Calculated properties

Experimentally, CuGaSSe (I-42d) has an optical gap of 1.92 eV (absorption). At the HSE06+D3(BJ)-ATM level, CuGaSSe [Cc] shows a calculated band-gap energy of 1.53 eV. According to MACE-MPA-0 (machine-learned potential), Y₂InGaO₆ [P-6m2, #187] has an average volume per atom of 13.7 Å3/atom. According to GGA-PBEsol, Sn₃HfZr₂O₉ [Cmmm, #65] has a crystal density of 6.809 g/cm3, a mean NN distance of 2.152 Å, a unit-cell edge length a of 5.851 Å, a b lattice parameter of 17.61 Å, a unit-cell edge length c of 4.076 Å and an average distance from the Sn site to its first coordination shell of 2.881 Å. At the GGA-PBEsol level, GaAl₃O₆ [Cm, #8] (biaxially strained by -0.75% in the (001) plane) shows an average volume per atom of 9.7 Å3/atom. At the DFT-LDA level, SnSb₂Se₂Te₂ [R-3m, #166] (biaxially strained by -0.8% in the (0001) plane) shows a near-Fermi-level density of states (DOS, window half-width ≈ 0.2 eV) of 0.245 states/eV per atom, a strain-induced change in total energy of 0.666 meV atom⁻¹ and a half-trace of the in-plane stress tensor (compression negative) of -0.479 GPa. At the r2SCAN meta-GGA level, Al₂NP [R3m, #160] (uniaxial strain ε = +1% along [1-100]) (remark: without LO-TO splitting) shows a maximum zone-center phonon frequency (no LO-TO splitting) of 662 1/cm. At the DFT-LDA level, GaAlO3 [Imma] (at 9 GPa) shows an average volume per atom of 8.6 Å3/atom. According to LDA+U, Li₂PbTiO₄ [I-4m2, #119] has an average volume per atom of 12.2 Å3/atom. At the rev-vdW-DF2 level, SnGe₃Se₄ [Pm, #6] (biaxially strained by +3% in the (001) plane) shows an average volume per atom of 25.6 Å3/atom. According to GGA-PBEsol, Cs₂PbS₃ [Cmcm, #63] has an average volume per atom of 34.5 Å3/atom. According to vdW-DF, FeCoSi₄ [R-3m, #166] (uniaxial strain ε = -1.2% along [1-100]) has a near-Fermi-level density of states (DOS, window half-width ≈ 0.2 eV) of 0.645 states/eV per atom, a strain-induced change in total energy of 0.587 meV atom⁻¹ and an applied uniaxial stress (σ > 0 for tension) of -1.200 GPa. According to DFT-LDA, WSSe [P-6m2] (remark: doubtful) has an electron effective mass m* of 0.45 mₑ. According to GGA-PBE, Ti₅Nb₂C₃N₄ [R3m, #160] (under 4 GPa) has a unit-cell edge length a of 3.045 Å, a unit-cell edge length c of 52.55 Å, a crystal density of 6.105 g/cm3, a mean NN distance of 2.143 Å, a minimum distance from N to its nearest neighbors of 2.102 Å and a largest N–ligand distance in the first coordination shell of 2.227 Å. At the AM05 level, zirconium nitride [P6₃/mmc, #194] (uniaxial strain ε = -1% along [0001]) shows a near-Fermi-level density of states (DOS, window half-width ≈ 0.2 eV) of 0.249 states/eV per atom. At the DFT-LDA level, SrPbRu₂O₆ [I-42m, #121] (remark: doubtful: it includes the strain energy of another functional's geometry) shows an E_f of -1.69 eV per atom. At the PBEsol+D3 level, In3GaSe3S [P3m1] (at 2 GPa) shows an electron effective mass m* of 0.07 mₑ. As measured, CuInO2 (R-3m) has a highest zone-centre phonon of 678 cm⁻¹ (3-layer polytype, powder, Raman). According to PW91, 3R-copper indium oxide (remark: without LO-TO splitting) has a maximum zone-center phonon frequency (no LO-TO splitting) of 630 1/cm. At the mBJ level, lithium antimonate [R-3, #148] shows a calculated lowest direct band-gap energy E_dir of 4.809 eV. At the GGA-PBE level, Li₂TaNbO₆ [R3, #146] shows a unit-cell edge length a of 5.250 Å, a unit-cell edge length c of 14.47 Å, a crystal density of 5.534 g/cm3, a mean NN distance of 1.959 Å, a minimum distance from Ta to its nearest neighbors of 1.912 Å and a largest Ta–ligand distance in the first coordination shell of 2.120 Å. At the DFT-LDA level, an atomically thin sheet of BiSbIBr₅ (biaxially strained in plane by +1.5%) (remark: doubtful) shows a conduction band minimum below the vacuum level of 4.75 eV. According to GGA-PBE, PtPdSi2 [P21/m] (+0.75% shear strain between [010] and [001]) has a mean NN distance of 2.446 Å, a minimum distance from Pd to its nearest neighbors of 2.443 Å and a largest Pd–ligand distance in the first coordination shell of 2.920 Å. According to PET-MAD-S 1.6 (machine-learned potential), TlCl [Fm-3m] (+1.5% shear strain between [110] and [001]) has a strain-induced change in total energy of 0.057 meV atom⁻¹ and a σ_shear of 0.032 GPa. According to GGA-PBE, Nb₃V₃Fe₅Zn [R3m, #160] has a unit-cell edge length a of 4.847 Å and a unit-cell edge length c of 24.25 Å. As measured, unstrained RbVCl3 (P63/mmc) has an ordered moment of 2.3 μB (for V, extrapolated to 0 K). According to GGA-PBEsol, RbVCl₃ [P6₃/mmc, #194] (+2.25% biaxial strain parallel to (0001), zero out-of-plane strain) has a maximum local spin moment of 2.494 Bohr magnetons. According to GGA-PBE, Mg₂Cd₃O₅ [I-4m2, #119] (under 12 GPa) has a calculated band-gap energy of 0.67 eV. According to MACE-MPA-0 (machine-learned potential), ErNbS₄ [I-4m2, #119] has a lowest zone-centre optic mode frequency (negative when imaginary) of -182.9 1/cm. According to GGA-PBEsol, CoNiGeSi [P4mm, #99] has a unit-cell edge length a of 3.155 Å, a unit-cell edge length c of 4.778 Å, a crystal density of 7.621 g/cm3, a mean NN distance of 2.353 Å, a minimum distance from Co to its nearest neighbors of 2.371 Å and a largest Co–ligand distance in the first coordination shell of 2.706 Å. At the GGA-PBEsol level, LaSb5O12 [R-3m] (+1.5% biaxial strain in the (0001) plane, other dimensions held) shows a strain-induced change in total energy of 4.724 meV atom⁻¹ and a half-trace of the in-plane stress tensor (compression negative) of 3.822 GPa. According to PET-OMat-S (machine-learned potential), PbSiC2 [P3m1] (-1% biaxial strain in the (0001) plane) has an average volume per atom of 14.1 Å3/atom. According to HSE06@PBE, BC₂N [Pmm2, #25] has a calculated lowest direct band-gap energy E_dir of 3.106 eV. At the GGA-PBEsol level, GaAlNP [Pmc2₁, #26] shows an incompressibility of 122 GPa. As measured, Al4ZrC4 (P-3m1) at ambient pressure has a = 3.325, c = 21.972 Å (X-ray powder diffraction). At the r2SCAN meta-GGA level, Al₄ZrC₄ [P-3m1, #164] (under 16 GPa) shows a unit-cell edge length a of 3.260 Å, a unit-cell edge length c of 21.42 Å, a crystal density of 4.165 g/cm3, a mean NN distance of 1.990 Å, a minimum distance from Al to its nearest neighbors of 1.868 Å and a largest Al–ligand distance in the first coordination shell of 2.121 Å.